According to MACE-MPA-0 (machine-learned potential), HfTa2Mn3 (No. 123) has a volume per atom of 14.7 Å³ per atom. According to GGA-PBEsol, MnCo2Zn (No. 166) (remark: not the ground state; doubtful) has a volume per atom of 11.1 Å³ per atom. At the r²SCAN level, CaCoGe (No. 129) (at p = 6 GPa) shows a volume per atom of 17.3 Å³ per atom. According to PET-OMat-S (machine-learned potential), Ba2IrPtIn4 (No. 38) (-1% uniaxial strain parallel to [010]) has a volume per atom of 27.5 Å³ per atom. According to GGA-PBEsol, Sb4As2SeS2 (P-1) (P-1 order) has a volume per atom of 25.4 Å³ per atom. At the HSE level, La2S2HF (No. 51) shows a volume per atom of 18.8 Å³ per atom. At the r²SCAN level, Pt3Ni3GeSi2 (I-4m2) shows a volume per atom of 14.3 Å³ per atom. At the GGA-PBEsol level, cubic double perovskite Sr2CrTaO6 (ferromagnetic configuration) shows a volume per atom of 12.1 Å³ per atom. According to GGA-PBEsol, UNi2B2C (No. 139) (+0.75% uniaxial strain parallel to [110]) has a volume per atom of 10.4 Å³ per atom. At the GGA-PBEsol level, ZrNbCAs (No. 186) shows a volume per atom of 14.9 Å³ per atom. At the MACE-MPA-0 (machine-learned potential) level, InScPt2Ga2 (P-3m1) (at 5 GPa) shows a volume per atom of 16.9 Å³ per atom. According to HISS, Sr2Au3Ag4 (No. 69) (+1.5% uniaxial strain parallel to [001]) has a volume per atom of 22.4 Å³ per atom. According to HSE06+D3(BJ), C6H10O6 (No. 5) (at p = 6 GPa) has a volume per atom of 7.3 Å³ per atom. According to rev-vdW-DF2, 3R-tantalum disulfide ((0001) biaxial strain, ε = +1%) has a volume per atom of 19.6 Å³ per atom. In experiments on unstrained TaS2 (Fmm2), the volume is 35.06 Å³/atom (diffraction). At the SevenNet-l3i5 (machine-learned potential) level, Rh5Co (P-3m1) shows a volume per atom of 13.8 Å³ per atom. According to PET-OMat-S (machine-learned potential), MgCo2BiO6 (No. 146) has a volume per atom of 10.5 Å³ per atom. According to r²SCAN, Au2Cu3 (R-3m) has a volume per atom of 14.3 Å³ per atom. At the PET-OMat-S (machine-learned potential) level, TiNbCu4Al2 (P4/mmm) (+2% biaxial strain in the (001) plane) shows a volume per atom of 14.1 Å³ per atom. At the r²SCAN level, Pt3Ag5 (Cmmm) shows a volume per atom of 16.4 Å³ per atom. At the GGA-PBEsol level, TiSn3S4Te4 (No. 5) ((100) biaxial strain, ε = +0.75%) shows a volume per atom of 26.9 Å³ per atom. At the WC level, Ru2B3 (No. 194) shows a volume per atom of 9.3 Å³ per atom. In experiments on it, the volume is 9.36 Å³/atom (diffraction). At the MACE-MPA-0 (machine-learned potential) level, La2Sn2Ge (No. 63) shows a volume per atom of 29.3 Å³ per atom. According to HSE, MgBe2Zn3Te6 (P3m1) has a volume per atom of 27.4 Å³ per atom. According to N12, Fe6GaGe (P-6m2) has a volume per atom of 11.5 Å³ per atom.